Computed values

Task: estimate the LDA result for Sn4HfS4Se6 (P3m1, trigonal).
Answer: cell volume per atom 23.2 Å3/atom

Q: What does MS2 give for Ta2CaKO6 (Fm-3m, cubic)?
A: The cell volume per atom is 12.7 Å3/atom.

Q: What does r²SCAN give for FeRuP4 (P2/m, monoclinic) (+1% (001) biaxial strain)?
A: The cell volume per atom is 13.8 Å3/atom.

Q: What does r²SCAN give for Al3Fe2 (P-3m1, trigonal) (remark: not the ground state; doubtful)?
A: The cell volume per atom is 14.7 Å3/atom.

Q: What does HISS give for Sn4PtIrCaSr (Amm2, orthorhombic)?
A: The cell volume per atom is 23.2 Å3/atom.

Q: What does WC give for ScLiK2Br6 (I4/m, tetragonal) (+1.5% (001) biaxial strain)?
A: The cell volume per atom is 29.3 Å3/atom.

Task: estimate the PBEsol result for WTa6 (C2/m, monoclinic) (+4.5% (010) biaxial strain).
Answer: cell volume per atom 18.1 Å3/atom

Q: What does HSE06 give for Fe2InSi (P4/mmm) (remark: doubtful: the cell isn't fully relaxed)?
A: The cell volume per atom is 14.8 Å3/atom.

Task: estimate the MACE-MPA-0 (machine-learned potential) result for Al2AuCuSe4 (I-4, tetragonal) (2 GPa).
Answer: cell volume per atom 22.9 Å3/atom

Task: estimate the HSE06+D3(BJ) result for C14H14N4O6 (P-1, triclinic) (3 GPa).
Answer: cell volume per atom 7.9 Å3/atom
In the lab, C14H14N4O6 (P-1) at ambient pressure shows a volume of 9.08 Å³/atom (100 K, diffraction).

Q: What does PBEsol give for FeV7 (I4/mmm, tetragonal)?
A: The cell volume per atom is 12.4 Å3/atom.

Task: estimate the PBEsol result for GaMg (C2/m, monoclinic) (uniaxially strained by -0.8% along [001]).
Answer: cell volume per atom 18.8 Å3/atom
When unstrained GaMg (I41/a) is measured, the volume is 19.16 Å³/atom (diffraction).